DFT results

We ran DFT-PBEsol on Sb2SnZn [I-42d, no. 122] ((001) plane strained biaxially by -1.2%) and found that its strain normal to the (001) plane is 1.225 %.

We ran non-SCC DFTB+LJ (tight binding) on an isolated sheet of MoS2 (uniaxial strain of +1% in the sheet plane, transverse to the shortest primitive vector) and found that its lowest optical phonon at the zone centre (negative if imaginary) is 479.1 cm⁻¹.

When GaInSe3 [R32, no. 155] is calculated with DFT (LDA) (remark: without LO-TO splitting), the top optical phonon is 221 cm-1.

We ran PET-OMat-S (machine-learned potential) on Ag3Cu3Al2 [R-3m] (remark: without LO-TO splitting) and found that its top optical phonon is 243 cm-1.

We ran DFT-PBE on Al3As2P [P3m1, no. 156] ((11-20) plane strained biaxially by +1%) and found that its volume is 22.9 Å³/atom.

In the lab, Co (Im-3m) shows a saturation moment per atom of 1.41 μB (bcc). We ran DFT-PBEsol on bcc Co and found that its net moment is 1.74 μB/atom.

When In2B5P7 [R3m] is calculated with PET-OMAD-S (machine-learned potential), the lowest optical phonon at the zone centre (negative if imaginary) is -31.51 cm⁻¹.

Measurements on AlRu (Pm-3m) find a volume of 13.39 Å³/atom (diffraction). When B2 AlRu is calculated with DFT (r2SCAN), the volume is 13.3 Å³/atom.

When ordered GaP0.5Sb0.5 [P-4m2, no. 115] ((001) plane strained biaxially by +3%) is calculated with DFT-PBEsol, the volume is 24.9 Å³/atom.

We ran GFN1-xTB (tight binding) on GaIn5N6 [P3m1, no. 156] and found that its volume is 16.6 Å³/atom.

We ran DFT (LDA) on AuInO2 [R-3m, no. 166] and found that its density of states within about 0.2 eV of the Fermi level is 0.177 states/eV per atom, its mean Fermi velocity is 1.922 10⁵ m/s, its shear modulus (Hill average) is 32.18 GPa, its Young's modulus (Hill average) is 90.04 GPa, its elastic constant C11 is 186.8 GPa and its elastic constant C12 is 91.24 GPa.

When Pt2Mo-type VNi2 [Immm] (-1% biaxial strain in the (100) plane) is calculated with DFT-PBEsol, the mean Fermi velocity is 3.408 10⁵ m/s, the energy relative to the unstrained cell is 3.060 meV/atom and the mean in-plane stress, positive in tension is -4.176 GPa.

When AlPt2 [I4/mmm] is calculated with DFT-PBEsol (remark: doubtful), the mean Fermi velocity is 8.118 10⁵ m/s.

When CoPt (L1_0, P4/mmm) is measured, the saturation moment per atom is 0.95 μB (sample only partially ordered, neutron diffraction). When CoPt [Pm-3m, no. 221] is calculated with LAK, the net moment is 1.24 μB/atom.

We ran DFT-PBEsol on CdZn3O4 [Cm] (remark: doubtful: the gap is so narrow that the bands may be inverted) and found that its hole mass (harmonic mean over directions) is 0.193 m_e.

We ran DFT-PBE on Ge9Si [R3m] (+1.5% biaxial strain in the (10-10) plane) and found that its volume is 24.0 Å³/atom.